Calculated properties

PET-OMAD-S (machine-learned potential) predicts that Ti3RuPd4 (P4/mmm, tetragonal) has an average volume per atom of 15 Å³/atom.
SevenNet-0 (machine-learned potential) predicts that Ag2PdO2 (Immm, orthorhombic) has an average volume per atom of 14 Å³/atom. Experiment gives it a volume of 13.56 Å³/atom (diffraction).
PBEsol+U predicts that HfSnO4 (Cmmm) has an average volume per atom of 12 Å³/atom.
PBEsol gives Mn2Ni2PdCu (I4/mmm, tetragonal) an average volume per atom of 12 Å³/atom.
HSE06 gives ordered Ge0.75Si0.25 (Pmm2, orthorhombic) an average volume per atom of 22 Å³/atom.
r2SCAN+SOC predicts that NbRuN (P4/nmm, tetragonal) has an average volume per atom of 12 Å³/atom.
PBEsol predicts that Ba3SrMg4Ag4 (Amm2, orthorhombic) has an average volume per atom of 29 Å³/atom.
SevenNet-0 (machine-learned potential) predicts that Cu2GeS2Se (Imm2, orthorhombic) has an average volume per atom of 20 Å³/atom.
r2SCAN predicts that La4Y4BiSb3 (I4mm, tetragonal) has an average volume per atom of 32 Å³/atom.
PBEsol gives SrScCuSeTe2 (Cmcm) an average volume per atom of 25 Å³/atom.
MACE-MPA-0 (machine-learned potential) gives CaPt4Ge2 (P42/mnm, tetragonal) an average volume per atom of 18 Å³/atom.
SevenNet-0 (machine-learned potential) predicts that V6AlN (R-3, rhombohedral) has an average volume per atom of 13 Å³/atom.
r2SCAN predicts that Mg8Ag2In (Imm2, orthorhombic) has an average volume per atom of 21 Å³/atom.
PBEsol predicts that ZnSe (R3m, rhombohedral) has an average volume per atom of 22 Å³/atom. Experiment gives ZnSe (F-43m) a volume of 22.76 Å³/atom (diffraction).
HSE06 predicts that Pb3Mg2Se2Te3 (Immm, orthorhombic) has an average volume per atom of 29 Å³/atom.
HSE06 gives Ga2Al2PSbAs2 (Pm, monoclinic) an average volume per atom of 24 Å³/atom.
rev-vdW-DF2 predicts that SnGe2SSe5 (Cm, monoclinic) has an average volume per atom of 24 Å³/atom.
PBEsol+D3 predicts that MgZnSeTe (R3m, rhombohedral) has an average volume per atom of 27 Å³/atom.
r2SCAN+rVV10 gives AuSb2S2 (P21/m) an average volume per atom of 24 Å³/atom.
PBEsol predicts that Rh2BiPS2 (P21, monoclinic) has an average volume per atom of 17 Å³/atom.
HSE06 predicts that TlTaSe3 (Pnma, orthorhombic) has an average volume per atom of 27 Å³/atom.
MS-PBEl predicts that ZrW2Cr3N6 (P312) (remark: doubtful) has an average volume per atom of 10 Å³/atom.
PBEsol gives La7YGe3Se5 (R3m, rhombohedral) an average volume per atom of 28 Å³/atom.
PET-OMat-S (machine-learned potential) predicts that Sc4HfZr3Ir4Co4 (P-43m, cubic) has an average volume per atom of 17 Å³/atom.
MACE-MPA-0 (machine-learned potential) gives L10 PtHg an average volume per atom of 18 Å³/atom. Measurements on PtHg (P4/mmm) find a volume of 16.88 Å³/atom (diffraction).
WC predicts that Mg3SnSTeSe2 (Cm, monoclinic) has an average volume per atom of 23 Å³/atom.
r2SCAN predicts that In2BiSe (C2/m, monoclinic) has an average volume per atom of 28 Å³/atom.
SevenNet-0 (machine-learned potential) gives La4Zn8InGa3 (Fmm2, orthorhombic) an average volume per atom of 21 Å³/atom.
r2SCAN gives HfTa3C2 (C2/m) an average volume per atom of 14 Å³/atom.
PBEsol predicts that LuTlPo2 (R-3m) has an average volume per atom of 34 Å³/atom.
PET-OMat-S (machine-learned potential) predicts that TaRh3 (P63/mmc, hexagonal) has an average volume per atom of 15 Å³/atom. Experimentally, TaRh3 (Pm-3m) has a volume of 14.38 Å³/atom (diffraction).
r2SCAN predicts that CaZn3Ta4N4O8 (P-42m) has an average volume per atom of 12 Å³/atom.